Simulation summary

Formula & Symmetry & System & Method & Mean atomic volume [Å³ per atom] & measured \\
\hline
rock-salt GeS & - & - & TPSS & 20 & GeS (Pnma): volume = 20.48 Å³/atom (diffraction) \\
monoclinic Ge1 Si3 Ti3 Zr1 & Pm & +2.4% biaxial strain in the (001) plane & PET-OMat-S (machine-learned potential) & 16 & - \\
tetragonal Ca1 Cd1 O2 & P4̄m2 & - & GGA-PBEsol & 17 & - \\
HfRh3 & Pm-3m & - & GGA-PBEsol & 15 & volume = 14.96 Å³/atom (diffraction) \\
orthorhombic O9 Pb3 Ti1 Zr2 & Amm2 & -4.5% biaxial strain in the (100) plane & GGA-PBE & 14 & - \\
TaSiC2 & P3m1 & -0.5% biaxial strain in the (0001) plane & PET-OMAD-S (machine-learned potential) & 12 & - \\
ZrSnSi8C10 & R3m & - & PET-MAD-S 1.6 (machine-learned potential) & 11 & - \\
rhombohedral N7 Ti4 Zr3 & R3m & - & GGA-PBE & 11 & - \\
ScTe2Bi3Se & R3m & - & PBE+D3(BJ) & 29 & - \\
trigonal Ge3 Si1 & P3m1 & - & PET-OMAD-S (machine-learned potential) & 22 & - \\
SnPtS4 & P2/m & - & MACE-MPA-0+D3(BJ) (machine-learned potential) & 20 & - \\
anatase HfO₂ & - & at 9 GPa & r²SCAN & 13 & HfO2 (P21/c) at ambient pressure: volume = 11.53 Å³/atom (diffraction) \\
CuSnF6 & R-3 & -2% uniaxial strain along [0001] & PET-OMat-S (machine-learned potential) & 14 & unstrained CuSnF6 (R-3): volume = 13.12 Å³/atom (diffraction) \\
orthorhombic Hf1 Mo2 W2 Zr1 & Imm2 & at 9 GPa & GGA-PBEsol & 17 & - \\
chalcopyrite ZnGeP2 & I-42d & - & WC & 20 & volume = 20.05 Å³/atom (diffraction) \\
trigonal Hg2 S1 Se1 & P3m1 & +2.4% biaxial strain in the (0001) plane & MACE-MPA-0 (machine-learned potential) & 30 & - \\
rhombohedral Mg1 O6 Zn5 & R3 & - & BLYP & 13 & - \\
orthorhombic Hf2 Nb1 Si4 Ta1 & Pmmm & - & GGA-PBEsol & 16 & - \\
SiSn & P63mc & at 6 GPa & GFN1-xTB (tight binding) & 25 & - \\
hexagonal Cd1 Pb1 S1 Se1 & P6̄m2 & at 1.5 GPa & PBEsol+D3(BJ) & 29 & - \\
monoclinic Al2 As2 Sc2 Ta1 V1 & Pm & at 6 GPa & MACE-MPA-0 (machine-learned potential) & 16 & - \\
anosovite-type Ta₃N₅ & - & -3% biaxial strain in the (001) plane & PET-MAD-S 1.6+D3(BJ) (machine-learned potential) & 12 & unstrained Ta3N5 (Cmcm): volume = 12.73 Å³/atom (diffraction) \\
wurtzite GaSb & P63mc & +2.4% uniaxial strain along [11-20] & r²SCAN & 29 & - \\
SiO2 & P6222 & -1.5% biaxial strain in the (11-20) plane & non-SCC DFTB (tight binding) & 13 & unstrained SiO2 (P6222): volume = 13.23 Å³/atom (diffraction) \\